ZrN (space group Fm-3m), on the lattice of TiN by PBEsol -> C44 137.5 GPa, VRH Poisson's ratio 0.323, longitudinal acoustic velocity (polycrystalline average) 10.45 km s⁻¹, shear sound speed (polycrystalline) 5.337 km s⁻¹, Debye temperature from elastic constants 846.8 K [experiment: unstrained ZrN (B1, Fm-3m): Debye temperature = 515 K (calorimetric, computed per mole of metal atoms only, low-temperature specific heat)]
Pt (space group Fm-3m) by PBE -> C44 62.68 GPa, VRH Poisson's ratio 0.399, longitudinal acoustic velocity (polycrystalline average) 3.910 km s⁻¹, shear sound speed (polycrystalline) 1.601 km s⁻¹, Debye temperature from elastic constants 215.9 K [experiment: C44 = 76.5 GPa (fcc), Poisson's ratio = 0.39 (298 K, annealed), longitudinal speed of sound = 3.96 km/s (298 K), transverse speed of sound = 1730 m/s (293 K), Debye temperature = 240 K (low-temperature value)]
CrNbCN (space group R3m) by PET-OMat-S (machine-learned potential) -> C44 29.13 GPa, VRH Poisson's ratio 0.374, longitudinal acoustic velocity (polycrystalline average) 7.072 km s⁻¹, shear sound speed (polycrystalline) 3.171 km s⁻¹, Debye temperature from elastic constants 492.1 K
GaSc2N3 (space group P-3m1) by PET-MAD-S 1.6+D3(BJ) (machine-learned potential) -> C44 111.6 GPa, VRH Poisson's ratio 0.257, longitudinal acoustic velocity (polycrystalline average) 8.675 km s⁻¹, shear sound speed (polycrystalline) 4.959 km s⁻¹, Debye temperature from elastic constants 748.9 K
ZnRh (space group Pm-3m) by LDA -> C44 140.8 GPa, VRH Poisson's ratio 0.310, longitudinal acoustic velocity (polycrystalline average) 5.684 km s⁻¹, shear sound speed (polycrystalline) 2.981 km s⁻¹, Debye temperature from elastic constants 424.7 K
K (space group Im-3m) by PBE -> C44 2.69 GPa, VRH Poisson's ratio 0.347, longitudinal acoustic velocity (polycrystalline average) 2.446 km s⁻¹, shear sound speed (polycrystalline) 1.183 km s⁻¹, Debye temperature from elastic constants 94.47 K [experiment: C44 = 1.88 GPa (cubic, single crystal, 295 K), Poisson's ratio = 0.35 (bcc, 298 K, annealed), longitudinal speed of sound = 2.275 km/s (298 K, quasi-isotropic), transverse speed of sound = 1230 m/s (at 12 MHz), Debye temperature = 91 K (compiled low-temperature limit)]
Cu2MnN2 (space group P-3m1) by SevenNet-l3i5 (machine-learned potential) (remark: doubtful: it relaxed to a cell whose proportions differ from the given one's by over 8%) -> C44 6.45 GPa, VRH Poisson's ratio 0.457
rutile SnO2 (space group P42/mnm) by PET-OMAD-S (machine-learned potential) -> C44 87.45 GPa, VRH Poisson's ratio 0.343, longitudinal acoustic velocity (polycrystalline average) 6.250 km s⁻¹, shear sound speed (polycrystalline) 3.055 km s⁻¹, Debye temperature from elastic constants 444.0 K [experiment: C44 = 103.1 GPa (cassiterite (rutile structure), 298 K), Poisson's ratio = 0.291 (polycrystal, 293 K), longitudinal speed of sound = 6.91 km/s (rutile, polycrystal), transverse speed of sound = 3.818 km/s (rutile, 298 K, Hill average from single-crystal constants, ultrasonic pulse), Debye temperature = 570 K]
Cu6RuPdN2 (space group P4/mmm) by SevenNet-l3i5 (machine-learned potential) -> C44 43.54 GPa
MoSi2C3 (space group P6_3mc) by PET-OMat-S (machine-learned potential) -> C44 68.40 GPa
SnGe4Si (space group P3m1) by r2SCAN (remark: doubtful) -> C44 42.75 GPa, VRH Poisson's ratio 0.215, empirically estimated Vickers hardness 7.065 GPa, longitudinal acoustic velocity (polycrystalline average) 5.083 km s⁻¹, shear sound speed (polycrystalline) 3.061 km s⁻¹, Debye temperature from elastic constants 348.2 K
Ag (space group Fm-3m) by WC -> C44 52.89 GPa, VRH Poisson's ratio 0.368, longitudinal acoustic velocity (polycrystalline average) 3.952 km s⁻¹, shear sound speed (polycrystalline) 1.803 km s⁻¹, Debye temperature from elastic constants 236.5 K [experiment: C44 = 46.12 GPa (single crystal, 293 K, adiabatic), Poisson's ratio = 0.38 (298 K), longitudinal speed of sound = 3650 m/s, or 3.65 km/s (298 K), transverse speed of sound = 1.61 km/s (polycrystal, 295 K), Debye temperature = 227 K (from the heat capacity)]
HfWMo2N4 (space group P3m1) by MACE-MPA-0 (machine-learned potential) -> C44 163.5 GPa, VRH Poisson's ratio 0.297, longitudinal acoustic velocity (polycrystalline average) 6.795 km s⁻¹, shear sound speed (polycrystalline) 3.649 km s⁻¹, Debye temperature from elastic constants 553.0 K
ordered Cd0.2Mg0.8O (space group I-4m2) by PET-OMat-S (machine-learned potential) -> C44 59.19 GPa, VRH Poisson's ratio 0.330, longitudinal acoustic velocity (polycrystalline average) 6.703 km s⁻¹, shear sound speed (polycrystalline) 3.379 km s⁻¹, Debye temperature from elastic constants 478.1 K
ordered Na0.5Li0.5TaO3 (space group R3) by MACE-MPA-0 (machine-learned potential) -> C44 65.35 GPa, VRH Poisson's ratio 0.222, longitudinal acoustic velocity (polycrystalline average) 5.347 km s⁻¹, shear sound speed (polycrystalline) 3.197 km s⁻¹, Debye temperature from elastic constants 463.8 K
Pd4GeTi (space group P-6m2) by SevenNet-l3i5 (machine-learned potential) -> C44 16.39 GPa
ordered Cd0.8Zn0.2O (space group R-3m) by SevenNet-0 (machine-learned potential) -> C44 41.34 GPa, VRH Poisson's ratio 0.380, longitudinal acoustic velocity (polycrystalline average) 5.017 km s⁻¹, shear sound speed (polycrystalline) 2.210 km s⁻¹, Debye temperature from elastic constants 316.4 K
Sc4YN5 (space group R-3m) by PET-OMAD-S (machine-learned potential) -> C44 155.8 GPa, VRH Poisson's ratio 0.184, longitudinal acoustic velocity (polycrystalline average) 9.167 km s⁻¹, shear sound speed (polycrystalline) 5.704 km s⁻¹, Debye temperature from elastic constants 823.2 K
Al7As2Sb5 (space group R3m) by PET-MAD-S 1.6 (machine-learned potential) -> C44 27.96 GPa, VRH Poisson's ratio 0.266, empirically estimated Vickers hardness 4.580 GPa, longitudinal acoustic velocity (polycrystalline average) 4.832 km s⁻¹, shear sound speed (polycrystalline) 2.729 km s⁻¹, Debye temperature from elastic constants 299.1 K
Sn2ZnSe3 (space group P-3m1) by PET-OMAD-S (machine-learned potential) -> C44 27.21 GPa, VRH Poisson's ratio 0.344, longitudinal acoustic velocity (polycrystalline average) 3.631 km s⁻¹, shear sound speed (polycrystalline) 1.772 km s⁻¹, Debye temperature from elastic constants 207.3 K
ordered Cd0.5Zn0.5S0.5Se0.5 (space group P3m1) by MACE-MPA-0 (machine-learned potential) -> C44 15.33 GPa, VRH Poisson's ratio 0.334, longitudinal acoustic velocity (polycrystalline average) 3.866 km s⁻¹, shear sound speed (polycrystalline) 1.929 km s⁻¹, Debye temperature from elastic constants 220.8 K
ordered In0.5Ga0.5S (space group R3m) by MACE-MPA-0+D3(BJ) (machine-learned potential) -> C44 7.33 GPa, VRH Poisson's ratio 0.221
CsCl-type ScAg by PBE -> C44 43.14 GPa, VRH Poisson's ratio 0.344, longitudinal acoustic velocity (polycrystalline average) 4.356 km s⁻¹, shear sound speed (polycrystalline) 2.123 km s⁻¹, Debye temperature from elastic constants 260.2 K
TiTaW2 (space group P4/mmm) by EAM (force field) -> C44 121.2 GPa, VRH Poisson's ratio 0.300, longitudinal acoustic velocity (polycrystalline average) 4.877 km s⁻¹, shear sound speed (polycrystalline) 2.606 km s⁻¹, Debye temperature from elastic constants 339.2 K
beta-LiPb (space group Pm-3m) by LDA -> C44 17.91 GPa, VRH Poisson's ratio 0.346, longitudinal acoustic velocity (polycrystalline average) 2.633 km s⁻¹, shear sound speed (polycrystalline) 1.277 km s⁻¹, Debye temperature from elastic constants 155.8 K
NbNiAl2 (space group I-4m2) by MACE-MPA-0 (machine-learned potential) -> C44 48.21 GPa, VRH Poisson's ratio 0.391
L10 FePt (space group P4/mmm) by MACE-MPA-0 (machine-learned potential) -> C44 103.6 GPa
ordered In0.5Ga0.5Se (space group R3m) by SevenNet-0+D3(BJ) (machine-learned potential) -> C44 7.90 GPa, VRH Poisson's ratio 0.303
ordered Hg0.5Zn0.5S0.75Se0.25 (space group P3m1) by RPBE (remark: doubtful) -> C44 14.77 GPa, VRH Poisson's ratio 0.364, longitudinal acoustic velocity (polycrystalline average) 3.504 km s⁻¹, shear sound speed (polycrystalline) 1.618 km s⁻¹, Debye temperature from elastic constants 184.1 K
Cd3InAlO6 (space group R3m) by SevenNet-l3i5 (machine-learned potential) -> C44 19.70 GPa, VRH Poisson's ratio 0.399, longitudinal acoustic velocity (polycrystalline average) 5.173 km s⁻¹, shear sound speed (polycrystalline) 2.119 km s⁻¹, Debye temperature from elastic constants 294.7 K
MgCl2 (space group I-42d) by MACE-MPA-0 (machine-learned potential) -> C44 4.44 GPa, VRH Poisson's ratio 0.245, longitudinal acoustic velocity (polycrystalline average) 2.591 km s⁻¹, shear sound speed (polycrystalline) 1.507 km s⁻¹, Debye temperature from elastic constants 154.3 K
AsSbSTe2 (space group R3m) by PET-OMat-S+D3(BJ) (machine-learned potential) -> C44 24.14 GPa